| Compound | Symmetry | Case | Theory | Remark | Result | experiment |
|---|---|---|---|---|---|---|
| YLuHgO2 | I4mm | - | PBEsol | without LO-TO splitting | ω_max(Γ) 516 1/cm | - |
| Ca2PtGaO6 | R-3 | 4 GPa | r2SCAN | - | cell volume per atom 11 Å^3/atom | - |
| Sc3Au2Cu | P4/mmm | - | r2SCAN | - | formation energy per atom -0.7 eV atom⁻¹ | - |
| MgAu2SnTe4 | I-4 | - | PBEsol | - | incompressibility 48 GPa | - |
| BaPt2Cd | R-3m | - | WC | - | computed bandgap 0.0 eV | - |
| ordered Cs0.5Rb0.5Te | Pmc21 | -2% biaxial strain parallel to (001) | PET-OMat-S+D3(BJ) (machine-learned potential) | without LO-TO splitting | ω_max(Γ) 164 1/cm | - |
| Ca2PtPd | Fm-3m | - | r2SCAN | - | unit cell dimension a 6.954 Å; theoretical density 7.539 g/cc; mean nearest-neighbour distance 3.011 Å | - |
| Ga5PAs4 | R3m | - | PBEsol | - | computed bandgap 0.6 eV | Ga5PAs4 (alloy, F-43m): band gap 1.62 eV (300 K) |
| Mg2LaZn3 | P6/mmm | - | PET-OMat-S (machine-learned potential) | - | cell volume per atom 21 Å^3/atom | - |
| Pd2PtAg | P4/mmm | - | r2SCAN | without LO-TO splitting | ω_max(Γ) 194 1/cm | - |
| Ti2RhAl3 | P3m1 | - | PBEsol | - | formation energy per atom -0.3 eV atom⁻¹ | - |
| SnCd4Se5 | I-4 | +3% biaxial strain parallel to (001) | PBEsol | - | cell volume per atom 30 Å^3/atom | - |
| BaO | P63/mmc | 6 GPa | PET-OMAD-S (machine-learned potential) | - | cell volume per atom 22 Å^3/atom | - |
| MoSiGe | P3212 | +0.75% biaxial strain in the (0001) plane | HSE06 | - | computed lowest direct bandgap 0.900 eV; strain-induced change in total energy 1.911 meV/atom; average in-plane stress (tensile positive) 2.866 GPa | - |
| NbOsAs | F-43m | - | GAM | - | cell volume per atom 18 Å^3/atom | - |
| AgSbSe | Pnma | - | r2SCAN | without LO-TO splitting | ω_max(Γ) 229 1/cm | - |
| VFe2ZnN | P4/mmm | - | optB88-vdW | not the ground state | net magnetic moment μ 0.4 μ_B/atom | - |
| MoRu4Co | R3 | - | PET-OMat-S (machine-learned potential) | - | frequency of the lowest Γ-point optical mode (negative values denote imaginary frequencies) 145.9 1/cm | - |
| delta-CsPbI3 | - | - | MACE-MPA-0 (machine-learned potential) | - | formation energy per atom -1.2 eV atom⁻¹ | formation enthalpy -538.9 kJ/mol, or -1.117 eV/atom (solution calorimetry in DMSO) |
| GeSn2Se6 | C2/m | - | r²SCAN+D3(BJ) | - | frequency of the lowest Γ-point optical mode (negative values denote imaginary frequencies) 41.55 1/cm | - |
| AuCoSe2 | P63/mmc | - | PET-MAD-S 1.6 (machine-learned potential) | - | frequency of the lowest Γ-point optical mode (negative values denote imaginary frequencies) 25.64 1/cm | - |
| Y2AlSi2 | Immm | +1% biaxial strain parallel to (001) | HSE06 | - | cell volume per atom 21 Å^3/atom | unstrained Y2AlSi2 (Immm): volume 20.17 Å³/atom (diffraction) |
| RbIrF6 | R-3m | - | LDA | - | net magnetic moment μ 0.2 μ_B/atom | - |
| WRuCoNi | Pmmm | +3% biaxial strain in the (001) plane | rev-vdW-DF2 | - | DOS within ~0.2 eV of E_F 0.867 states/eV per atom; ⟨v_F⟩ 2.529 10⁵ m/s; spin polarisation of the electronic states near the Fermi level -29.06 %; maximum site-projected spin moment 0.526 μ_B | - |